Simulation summary

| Crystal | Symmetry | lab value | Functional | ε_elec from r2SCAN |
|---|---|---|---|---|
| Mg₄CdS₅ | I-4, no. 82 | - | r²SCAN | 4.06 |
| CsBiCl₆ | R-3m, no. 166 | - | r²SCAN | 3.87 |
| Cs₂AgCuBr₆ | I4/mmm, no. 139 | - | r²SCAN | 17.99 |
| SrF2 | Pnma | SrF2 (fluorite, Fm-3m): electronic permittivity = 2.07 | r²SCAN | 2.32 |
| BaCu₂ThTe₄ | C2/m, no. 12 | - | r²SCAN | 8.76 |
| BaPa₂O₆ | P-3m1, no. 164 | - | r²SCAN | 4.84 |
| Ca₄OF₆ | P6₃mc, no. 186 | - | r²SCAN | 2.38 |
| Li₇N₂Br | R-3m, no. 166 | - | r²SCAN | 4.38 |
| SnSe | Cmc2₁, no. 36 | SnSe (Pnma): electronic permittivity = 18 (single crystal, along b, 295 K, far-infrared reflectance) | r²SCAN | 15.52 |
| Mg(HSO₄)₂·H₂O | C2/c, no. 15 | - | r²SCAN | 2.34 |
| Li₂B₄O₇ | I4₁cd, no. 110 | - | r²SCAN | 2.51 |
| Tl₂SeS | Fmmm, no. 69 | - | r²SCAN | 9.54 |
| NiSe₆I₂ | P-1, no. 2 | - | r²SCAN | 9.85 |
| FrCs₃Cl₄ | Im-3m, no. 229 | - | r²SCAN | 2.81 |
| KCuC₂ | P4₂/mmc, no. 131 | - | r²SCAN | 3.83 |
| Ba₃Au₂O₆ | C2/m, no. 12 | - | r²SCAN | 4.49 |
| CsMgBr₃ | Pm-3m, no. 221 | - | r²SCAN | 3.22 |
| CaBeF4 | P21/c | - | r²SCAN | 2.09 |
| KNbW₂Se₆ | P-62m, no. 189 | - | r²SCAN | 9.07 |
| Sr₂HfO₄ | Cmce, no. 64 | - | r²SCAN | 3.77 |
| RbClO₄ | Pnma, no. 62 | - | r²SCAN | 2.17 |
| NbS₄ | P-1, no. 2 | - | r²SCAN | 7.05 |
| Te₃SeO₈ | P-1, no. 2 | - | r²SCAN | 4.68 |
| half-Heusler NaMgP | F-43m | - | r²SCAN | 6.22 |
| LiSrN | P4₂/mmc, no. 131 | - | r²SCAN | 5.85 |
| BaHgO₂ | C2/m, no. 12 | - | r²SCAN | 3.79 |
| Na3AuS2 | Ibam | - | r²SCAN | 3.96 |
| Li₃AlP₂ | Ibam, no. 72 | - | r²SCAN | 6.20 |
| Mg₃CdS₄ | P-43m, no. 215 | - | r²SCAN | 4.14 |
| TlCaI3 | Pm-3m | - | r²SCAN | 3.95 |
| Tl₂HgS₂ | C2/m, no. 12 | - | r²SCAN | 9.64 |
| Li₂TeI₆ | P-31m, no. 162 | - | r²SCAN | 6.09 |